With DFT (r2SCAN), we obtain for the (11$\bar{2}$0) surface of Mg1 S1 Se3 Zn3 [P3m1] (9.9 Å thick layer) a surface energy of 0.39 J/m2.

With MACE-MPA-0 (machine-learned potential), we obtain for NbCoSi (niobium cobalt silicide) [F$\bar{4}$3m] a B$_{0}$ of 196 GPa.

With AM05, we obtain for Pb4SeS3 [Cmmm] a formation energy per atom of -0.51 eV atom⁻¹.

With HISS, we obtain for a nanosheet of YFeF$_{6}$ (yttrium iron fluoride) [C2/m] (2-layer stack) a CBM depth below vacuum of 5.31 eV.

Calculations on the (11$\bar{2}$0) surface of IrCo$_{2}$NiGa$_{4}$ intermetallic [R$\bar{3}$m] (4.1 Å thick layer) with DFT (PBEsol) yield an average DOS within approximately ±0.2 eV of the Fermi level of 1.016 states/eV per atom and a maximum site-projected spin moment of 0.541 μ_B.

With hybrid DFT (HSE06), we obtain for the (0 0 1) surface of Ti$_{3}$Cu$_{2}$Al$_{4}$ intermetallic [C2/m] (13.5 Å thick layer) a calculated band gap E$_{g}$ of 0.00 eV.

Calculations on the (10$\bar{1}$0) surface of Ga$_{3}$Bi intermetallic [P6$_{3}$/mmc] (5.7 Å thick layer) with DFT (PBEsol) (remark: doubtful) yield an average DOS within approximately ±0.2 eV of the Fermi level of 0.420 states/eV per atom.

With DD-PBE0, we obtain for a neutral Bi vacancy in LaBiO3 [P21/c] (40-atom cell) (remark: doubtful) a calculated largest energy gap near the Fermi level of 1.481 eV.

With r²SCAN+D3(BJ)-ATM, we obtain for the (100) surface of Sc4GeO8 [C2/m] (5.0 Å film) a calculated minimum vertical band gap of 3.583 eV.

Calculations on the (11$\bar{2}$0) surface of CsCrSe$_{2}$ (cesium chromium selenide) [R$\bar{3}$m] (3.9 Å thick layer) with hybrid DFT (HSE06) yield a magnetization M of 0.75 μ_B/atom.

Experiment gives Ca3SnO (Pm-3m) a volume of 22.59 Å³/atom (diffraction). With DFT (r2SCAN), we obtain for antiperovskite Ca3SnO [Pm-3m] a volume per atom of 22.5 Å³ per atom.

With AM05, we obtain for Cd1 Se3 Te3 Zn5 [Cm] a calculated largest energy gap near the Fermi level of 0.900 eV and a calculated highest occupied to lowest unoccupied eigenvalue gap of 0.900 eV.

Calculations on the (11-20) surface of CaHfN2 [R-3m] (11.4 Å film) with SCAN+rVV10 yield a calculated minimum vertical band gap of 0.959 eV.

With SCAN+rVV10, we obtain for the (110) surface of Ge2STe [P21/m] (16.4 Å film) (remark: doubtful: it includes the strain energy of another functional's geometry) a surface energy of 0.40 J/m2.

Calculations on MoWPt$_{4}$ intermetallic [C2/m] with TM yield an average DOS within approximately ±0.4 eV of the Fermi level of 0.556 states/eV per atom.

Calculations on the (11$\bar{2}$0) surface of LaYCu$_{2}$Si$_{2}$ (lanthanum yttrium copper silicide) [P$\bar{3}$m1] (8.3 Å thick layer) with DFT (PBEsol) (remark: doubtful: the cells may differ in a second way, such as a distortion that only some of them made, so their differences needn't come from the stated change) yield an average DOS within approximately ±0.2 eV of the Fermi level of 0.428 states/eV per atom.

With DFT (r2SCAN), we obtain for the (001) surface of Pt2Ni5 [C2/m] (5.7 Å film) a magnetization M of 0.76 μ_B/atom.

Calculations on a neutral In interstitial in Ca2Au3InAl4 [P-4m2] (30-atom cell, from the pure elements) with hybrid DFT (HSE06) (remark: doubtful: it includes the strain energy of another functional's geometry) yield a formation energy of 1.36 eV.

With HSE12s, we obtain for Ni$_{4}$Cu$_{3}$ intermetallic [I4/mmm] a magnetization M of 0.55 μ_B/atom.

Calculations on Ti4Co5Ag [P4/mmm] with r²SCAN+rVV10 yield an average DOS within approximately ±0.2 eV of the Fermi level of 0.784 states/eV per atom.

With DFT (PBEsol), we obtain for a substitutional Hg impurity at the In site (HgIn) in Ge2 In2 O7 [Fd$\bar{3}$m] (1 out of 8) a net spin magnetization integrated over the cell of 1 μ_B and a maximum site-projected spin moment of 0.107 μ_B.

Calculations on O8 Pb1 Si1 Sn5 [P1] (near configuration) with hybrid DFT (HSE06) (remark: doubtful: the cells may differ in a second way, such as a distortion that only some of them made, so their differences needn't come from the stated change) yield a pairwise interaction energy ΔE$_{int}$ (positive = repulsive) of -0.431 eV.

Calculations on Al4 As1 B4 P2 Sb5 [P1] with DFT (r2SCAN) yield an E$_{mix}$ (ref. Al$_{2}$B$_{2}$PAs$_{3}$ and Al$_{2}$B$_{2}$PSb$_{3}$, both Cm) of 45.23 meV per atom.

With DFT (r2SCAN), we obtain for MnNi$_{6}$Cd intermetallic [P4/mmm] an a of 5.170 angstrom, a length of lattice vector c of 3.565 angstrom, a calculated density of 9.053 g/cm3, an average nearest-neighbor distance ⟨d$_{NN}$⟩ of 2.513 angstrom and an average bond length from Cd to its 12 closest atoms of 2.600 angstrom.

Calculations on Hf$_{3}$GaN (hafnium gallium nitride) [Cmcm] with DFT (PBEsol) yield a volume per atom of 16.0 Å³ per atom.

Calculations on MgIrSn [P4/nmm] with DFT (PBEsol) yield an a of 4.265 angstrom, a length of lattice vector c of 6.348 angstrom, a calculated density of 9.640 g/cm3, an average nearest-neighbor distance ⟨d$_{NN}$⟩ of 2.728 angstrom and an average bond length from Ir to its 12 closest atoms of 2.828 angstrom.

Calculations on Hf4FeNiAs2 [Pm] with DFT (r2SCAN) yield a volume per atom of 17.2 Å³ per atom.

In experiments on undoped SiSe2 (phase not stated), the band gap is 2.4 eV. Calculations on a substitutional Re impurity at the Si site (ReSi) in orthorhombic SiSe$_{2}$ (1 out of 16) with evGW0@r²SCAN yield a calculated largest energy gap near the Fermi level of 1.564 eV and a calculated highest occupied to lowest unoccupied eigenvalue gap of 1.564 eV.

With DFT (PBEsol), we obtain for Bi1 Ge1 Pt2 [Pbcm] a Debye temperature from elastic constants of 183.0 K.

With BEEF-vdW, we obtain for a neutral Co-on-Ir antisite (CoIr) in Ti$_{4}$Ir$_{2}$Co intermetallic [R$\bar{3}$m] (vs. pure elements, 28 atoms/cell) (remark: doubtful: it includes the strain energy of another functional's geometry) a formation energy of 1.24 eV.

With DFT (PBEsol), we obtain for the (11-20) surface of BeZn2Se2Te [P3m1] (4.0 Å film) a CBM depth below vacuum of 3.09 eV.

With hybrid DFT (HSE06), we obtain for La$_{4}$YSc$_{3}$O$_{12}$ (lanthanum yttrium scandium oxide) [P$\bar{1}$] (remark: doubtful: it includes the strain energy of another functional's geometry) an E$_{mix}$ (ref. LaScO$_{3}$ and LaYO$_{3}$, both Pnma) of 11.42 meV per atom.